First-principles data

formula  space group  system  functional  result  measured
Ca₂Pd₃Zn  #166  neutral Pd on the Zn site (Pd_Zn), supercell of 24 atoms  LAK  N(E) within ~0.4 eV of E_F 0.333 states/eV per atom  -
Si₃C  #63  neutral Si monovacancy (V_Si) (next to 2 C), supercell of 32 atoms  GGA-PBEsol  N(E) within ~0.4 eV of E_F 0.207 states/eV per atom  -
TaW₃MoN₅  #156  neutral O at an interstitial site (Oᵢ), supercell of 40 atoms  r²SCAN  N(E) within ~0.4 eV of E_F 0.420 states/eV per atom  -
A15 Nb3Sn  Pm-3n  Fe substituting for Sn, 1 in 8  r²SCAN  N(E) within ~0.4 eV of E_F 1.031 states/eV per atom; spin polarization near E_F -10.93 %; total spin moment per cell 1.18 μB  -
Zr2RuGe2  P4/mbm  neutral Ge vacancy, 30-atom cell  HSE06  N(E) within ~0.4 eV of E_F 0.385 states/eV per atom  -
Au₆Ag₂Zn₃  #12  Mg substitutional on Ag (Mg_Ag), site fraction 1/6  HSE06  N(E) within ~0.4 eV of E_F 0.224 states/eV per atom  -
Cr3Si-type Mo₃Si  -  -  TM  N(E) within ~0.4 eV of E_F 0.490 states/eV per atom  -
D022 NbAl₃  #139  Co substitutional on Al (Co_Al) (site 2 of 2), site fraction 1/27  r²SCAN  N(E) within ~0.4 eV of E_F 0.261 states/eV per atom; spin polarization near E_F -8.24 %; largest on-site spin moment 1.769 μB  -
TaNb₂C₃  #12  neutral Nb monovacancy (V_Nb) (site 3 of 3), supercell of 36 atoms  GGA-PBEsol  N(E) within ~0.4 eV of E_F 0.301 states/eV per atom  -
FeAl  Pm-3m  -  HSE06  N(E) within ~0.4 eV of E_F 0.757 states/eV per atom; spin polarization near E_F -83.55 %; largest on-site spin moment 0.993 μB  ordered moment 0 μB (for Fe)
TiTaCN  R3m  O substituting for C, 1 in 7  GGA-PBEsol  N(E) within ~0.4 eV of E_F 0.368 states/eV per atom  -
GaGeSb  #166  neutral Ga on the Sb site (Ga_Sb), supercell of 24 atoms  GGA-PBEsol  N(E) within ~0.4 eV of E_F 0.226 states/eV per atom  -
Cr  Im-3m  -  LDA  N(E) within ~0.4 eV of E_F 0.825 states/eV per atom  -
WPt₆Zn  #123  neutral Pt monovacancy (V_Pt) (next to 8 Pt, 2 W and 2 Zn), supercell of 32 atoms  HSE06  N(E) within ~0.4 eV of E_F 0.366 states/eV per atom  -
Ti₄Ni₇Ge₆  #229  -  GGA-PBEsol  N(E) within ~0.4 eV of E_F 0.891 states/eV per atom  -
NiCu₆Al  #123  Pt substitutional on Cu (Pt_Cu) (next to 2 Al, 8 Cu and 2 Ni), site fraction 1/24  GGA-PBEsol  N(E) within ~0.4 eV of E_F 0.381 states/eV per atom  -
Y₃Al₂  #127  -  r²SCAN  N(E) within ~0.4 eV of E_F 1.046 states/eV per atom  -
Ti₃FeAl₃Si₂  #157  -  HSEsol  N(E) within ~0.4 eV of E_F 0.491 states/eV per atom  -
Ni₃AuInBi  #156  neutral Ni monovacancy (V_Ni) (next to 3 Au, 3 Bi, 2 In and 6 Ni), supercell of 36 atoms  GGA-PBEsol  N(E) within ~0.4 eV of E_F 0.578 states/eV per atom  -
ScCu₉Ga₂  #12  Hg substitutional on Ga (Hg_Ga), site fraction 1/6  r²SCAN  N(E) within ~0.4 eV of E_F 0.445 states/eV per atom  -
PtAu₃  #47  neutral Pt on the Au site (Pt_Au) (next to 8 Au and 4 Pt), supercell of 32 atoms  HSE06  N(E) within ~0.4 eV of E_F 0.311 states/eV per atom  -
Nb3ReSe8  -  Ta substituting for Nb (site 3 of 3) in a sheet, 1 in 9  GGA-PBEsol  N(E) within ~0.4 eV of E_F 0.429 states/eV per atom; total spin moment per cell 0.000 μB; largest on-site spin moment 0.000 μB  -
InAlSe2  I4/mcm  P substituting for Se, 1 in 16  r²SCAN  N(E) within ~0.4 eV of E_F 0.201 states/eV per atom  -
Mg₃Pt₁₂Ag  #123  neutral N at an interstitial site (Nᵢ), supercell of 32 atoms  r2SCAN+SOC  N(E) within ~0.4 eV of E_F 0.689 states/eV per atom  -